How well do first-principles methods describe theta-MnN (I4/mmm)?

Lattice constant a. Calculations give 2.976 Å with r2SCAN. In the lab it is 2.994 Å (synchrotron powder X-ray diffraction).

Lattice constant c. Calculations give 4.151 Å with r2SCAN. In the lab it is 4.175 Å (synchrotron powder X-ray diffraction).